Calculated properties

At the PBEsol level, a sheet of W2SSe3 (remark: doubtful) shows an E$_{vac}$ − E$_{VBM}$ of 5.09 eV.
According to SevenNet-l3i5 (machine-learned potential), monoclinic InGa$_2$Al$_3$Sb$_6$ in No. 8 has a softest optical mode frequency at q = 0 (negative if unstable) of 41.07 cm⁻¹.
At the PBEsol level, cubic AuMnSi in No. 216 shows a net magnetic moment μ of 1.33 μ_B/atom.
According to LDA, orthorhombic TiMoAl$_4$ in No. 38 has a heat of formation of -0.31 eV per atom.
At the mBJ level, monoclinic CaCd$_2$ZnO$_4$ in No. 8 shows a m$_e$* of 0.38 mₑ.
According to WC, cubic BaFeO$_3$ (no spin) (remark: doubtful: it includes the strain energy of another functional's geometry) has a total energy with respect to the ferromagnetically initialised solution of 891.8 meV per Fe atom.
According to PBEsol, cubic ScAl$_3$N$_4$ in No. 221 has an average volume per atom of 9.2 Å³ per atom.
According to PBE, zinc-blende indium bismuthide has an average volume per atom of 40.3 Å³ per atom. In the lab, InBi (P4/nmm) shows a volume of 29.88 Å³/atom (diffraction).